## Pd2Si [P-62m]
HSEsol results
V/N: 13.6 Å³ per atom
experimental value: volume = 13.94 Å³/atom (diffraction)

## Y2Pd2Al [P4/mbm], (101) surface, 11.7 Å film
optB88-vdW results
remark: doubtful: it includes the strain energy of another functional's geometry
surface energy: 1.41 J/m2

## HgZn2S3 [No. 146], neutral missing Hg atom (site 1 of 2), cell size N_atoms = 24
r²SCAN+SOC results
calculated largest Eg near the Fermi energy: 1.656 eV
calculated E_gap (HOMO-LUMO): 0.000 eV

## CdHgZn6Te8 [Cm]
MACE-MPA-0 (machine-learned potential) results
formation energy per atom: -0.44 eV per atom